Calculated properties

compound	symmetry	system	measured	functional	remark	result
SbNi2GaO6	R3	-	-	LDA	-	maximum local spin moment 1.323 μ_B
lithium silver vanadium fluoride LiAgVF₆	P312, #149	-	-	OFR2	-	maximum local spin moment 1.075 μ_B
rubidium molybdenum sulfide Rb₄MoS₄	P-43m, #215	-	-	AM05	-	maximum local spin moment 1.383 μ_B
NaUO3	Pm-3m	-	NaUO3 (Pnma): ordered moment = 0.2 μB (for U, roughly, at a low temperature, by neutron diffraction, on a powder)	r2SCAN	-	maximum local spin moment 0.865 μ_B
Na₂SrMnP₂O₈	P-3m1, #164	-	-	PBEsol	-	maximum local spin moment 4.475 μ_B
lanthanum copper fluoride LaCuF₆	R-3, #148	-	-	r2SCAN	-	maximum local spin moment 1.175 μ_B
MnBAsO	Pmc2₁, #26	-	-	HSE12	-	maximum local spin moment 4.329 μ_B
PtMn	P4/mmm	+1% biaxial strain in the (100) plane	unstrained PtMn (P4/mmm): ordered moment = 4.3 μB (for Mn, atomically ordered)	AM05	-	maximum local spin moment 3.451 μ_B
magnesium manganese oxide Mg₇MnO₈	P4/mmm, #123	-	-	r2SCAN	-	maximum local spin moment 4.500 μ_B
RbGdSeS	P2/m, #10	-	-	LDA	-	maximum local spin moment 6.907 μ_B
Zr₂VS₄Te₂	Cm, #8	-	-	HSE03	-	maximum local spin moment 1.759 μ_B
neptunium bromide NpBr₃	P6₃/m, #176	under biaxial strain of +0.8% in the (0001) plane	-	HSE06	-	maximum local spin moment 3.841 μ_B; strain energy 0.356 meV atom⁻¹; mean in-plane stress (negative in compression) 0.227 GPa
RhSeSO8	Cm	-	-	LDA	-	maximum local spin moment 0.519 μ_B
K2MnGeF6	R-3	+2% biaxial strain in the (0001) plane, other dimensions held	-	WC	-	maximum local spin moment 4.578 μ_B
cesium chromium selenide Cs₄CrSe₄	I-42m, #121	-	-	HSE06	-	maximum local spin moment 2.413 μ_B
O	P42/mnm	-	-	HSE06+D3	-	maximum local spin moment 0.830 μ_B; 50th-percentile optical transition energy 16.93 eV
BaLa2Mn2O7	Cmcm	-	-	r2SCAN	-	maximum local spin moment 3.810 μ_B
cobalt silicide Co₄Si	I4/m, #87	120° spin-spiral state	-	PBEsol	-	maximum local spin moment 0.021 μ_B; density of states N(E) averaged over approximately EF ± 0.4 eV 1.594 states/eV per atom
W-Co-Pt compound WCoPt₂	I4/mmm, #139	alternating spin-up and spin-down (110) planes	-	PBEsol	-	maximum local spin moment 0.625 μ_B; E − E(FM start) 0.84 meV per Co atom
Sr2NiWO6	I4/m	+2% uniaxial strain along [001]	Sr2NiWO6 (I4/m): ordered moment = 1.9 μB (for Ni, give or take 0.2, at 1.5 K, by neutron diffraction, on a powder)	PBEsol+U	-	maximum local spin moment 1.776 μ_B
cesium rubidium iridium oxide CsRb₂IrO₄	I-4m2, #119	-	-	r2SCAN	-	maximum local spin moment 0.978 μ_B
hexagonal Gd₂O₃	-	-	-	DD-r2SCANH	-	maximum local spin moment 6.802 μ_B
ordered VW₀.₅Mo₀.₅S₄	Imm2, #44	-	-	HSE06+D3(BJ)	-	maximum local spin moment 1.135 μ_B
Y-Mn-Co-Pb compound Y₂Mn₃CoPb₄	P-4m2, #115	-	-	r2SCAN	not the ground state	maximum local spin moment 4.055 μ_B
CoPt3	Pm-3m	-1.5% uniaxial strain along [110]	unstrained CoPt3 (L1_2 ordered, Pm-3m): ordered moment = 1.64 μB (for Co, bulk, chemically ordered, polarized neutron scattering)	BEEF-vdW	-	maximum local spin moment 2.030 μ_B; σ (uniaxial, tension positive) -3.978 GPa
CaCoS₂O₈	C2/m, #12	[100] axis strained uniaxially by +1%	-	PBEsol+U	-	maximum local spin moment 2.728 μ_B
lead vanadium fluoride PbVF₆	R-3, #148	-	-	PBEsol	doubtful	maximum local spin moment 0.774 μ_B
manganese zinc sulfide MnZnS₂	P3m1, #156	alternating spin-up and spin-down (10-11) planes	-	LDA	-	maximum local spin moment 3.922 μ_B
Na3Mn2BiO6	C2	+2.25% biaxial strain in the (001) plane, other dimensions held	-	PBEsol	-	maximum local spin moment 3.485 μ_B; strain energy 8.726 meV atom⁻¹; mean in-plane stress (negative in compression) 5.205 GPa
nickel silver copper oxide NiAg₂CuO₄	P2/m, #10	-	-	r2SCAN	-	maximum local spin moment 0.864 μ_B
VMo₃Se₆Te₂	P3m1, #156	-	-	mBEEF	-	maximum local spin moment 1.189 μ_B
magnesium vanadium oxide Mg₂V₃O₈	C2/m, #12	under biaxial strain of +3% in the (001) plane	-	r2SCAN	-	maximum local spin moment 0.985 μ_B; strain energy 11.81 meV atom⁻¹; mean in-plane stress (negative in compression) 6.193 GPa